DFT results

At the LDA level, tetra-auricupride (CuAu) (uniaxial [001] strain of -2.4%) shows an atomic volume of 13.7 A^3/atom. Experiment gives unstrained CuAu (P4/mmm) a volume of 14.39 Å³/atom (diffraction).
At the r2SCAN+D3(BJ) level, N (P-1) (P = 2 GPa) (remark: doubtful) shows an atomic volume of 15.9 A^3/atom.
According to r2SCAN, ordered AlP0.6As0.4 (Imm2) has an atomic volume of 21.4 A^3/atom.
At the r2SCAN level, Cu3Mg2P (R-3m) shows an atomic volume of 13.9 A^3/atom.
According to PET-OMat-S (machine-learned potential), Ga4NAs2Sb (I-42m) has an atomic volume of 21.2 A^3/atom.
According to r2SCAN+D3(BJ), KHBr2 (R-3m) has an atomic volume of 35.3 A^3/atom.
At the PBEsol level, marcasite FeS2 (Pnnm) (at 4 GPa) shows an atomic volume of 12.7 A^3/atom. In experiments on FeS2 (Pnnm) at ambient pressure, the volume is 13.61 Å³/atom (diffraction).
According to OFR2, RbCsSiH6 (F-43m) has an atomic volume of 15.5 A^3/atom.
At the r2SCAN level, Pt5W (P-62m) (P = 6 GPa) shows an atomic volume of 15.0 A^3/atom.
At the r2SCAN level, ordered In0.5Ga0.5Sb0.5As0.5 (Cc) shows an atomic volume of 28.5 A^3/atom.
At the PBEsol level, MgSr5 (P-6m2) shows an atomic volume of 47.6 A^3/atom.
According to PBEsol, CdCu2GeSTe3 (Cm) has an atomic volume of 25.5 A^3/atom.
According to MS-PBEl, Ca2BaP2 (P-3m1) (uniaxial [11-20] strain of -1.5%) has an atomic volume of 31.6 A^3/atom.
At the TM level, IrPtSn4 (P4/mmm) shows an atomic volume of 21.6 A^3/atom.
According to r2SCAN+SOC, Cd3BeSe4 (I-42m) has an atomic volume of 25.3 A^3/atom.
According to PBEsol, La2GeMoO8 (I-4) has an atomic volume of 13.4 A^3/atom.
At the HSE06 level, VSc2C2 (C2/c) shows an atomic volume of 13.4 A^3/atom.
At the rev-vdW-DF2 level, MgPb2I6 (P-31m) shows an atomic volume of 42.0 A^3/atom.
According to SevenNet-0 (machine-learned potential), Sn3CoRe2 (Cmmm) has an atomic volume of 20.0 A^3/atom.
According to PBEsol, ordered KMg0.5Zn0.5AuSe2 (C222) has an atomic volume of 26.0 A^3/atom.
According to LDA, TlAuYLi (F-43m) has an atomic volume of 19.1 A^3/atom.
According to PET-OMAD-S (machine-learned potential), Ag2MgSe4 (I41/a) has an atomic volume of 22.0 A^3/atom.
According to r2SCAN, BaKSF (P4/nmm) has an atomic volume of 25.6 A^3/atom.
According to LAK, PdMn7 (Im-3m) has an atomic volume of 16.6 A^3/atom.